Simulation summary

We ran r²SCAN+rVV10 on rhombohedral Ba6Bi3KMgTe3 (space group R3) and found that its density is 5.45 g/cm³ and its cohesive energy is 3.67 eV/atom.
When triclinic C3Cs3InK2N6 (space group P1) is calculated with r²SCAN+rVV10, the net magnetic moment is 0.00 μB/atom.
We ran rev-vdW-DF2 on hexagonal AgBr (space group P63/mmc) and found that its volume is 28.6 Å³/atom. In the lab, AgBr (Fm-3m) shows a volume of 24.04 Å³/atom (diffraction).
We ran r2SCAN on monoclinic Al2H6B3C3P5O20 (space group P21) and found that its depth of the self-trapped hole's level is 1.70 eV and its hole self-trapping energy is 0.32 eV.
When the (01-12) surface of Na3BO3 (space group R-3c) is calculated with r2SCAN, the semilocal ionisation energy is 4.23 eV and the semilocal electron affinity is 1.15 eV.
When hexagonal O2RbSc (space group P63/mmc) is calculated with r2SCAN, the electronic permittivity by r2SCAN is 3.77.
When Ni8Cu (space group Immm) is calculated with r2SCAN, the formation energy is 0.02 eV/atom.
We ran r2SCAN on orthorhombic FeScSi(102) surface (space group Pnma) and found that its surface energy is 1.90 J/m2.